Computed values

Calculations on YC2 (P6/mmm) (on the lattice of YB2) with LDA (remark: doubtful) yield a Fermi velocity averaged over the Fermi surface of 6.416 10⁵ m/s.

With LDA (VWN)+SOC, we obtain for face-centered cubic Tc a computed bandgap of 0.00 eV. Experiment gives Tc (phase not stated) a band gap of 0 eV (metallic, no gap).

With GGA-PBE, we obtain for PdAs2 (Pa-3) a computed bandgap of 0.00 eV.

Calculations on cubic BP with GW (G0W0@PBE) yield a computed smallest direct gap of 4.283 eV. As measured, BP (F-43m) has a smallest direct gap of 4.25 eV (film, photo- and electroreflectance).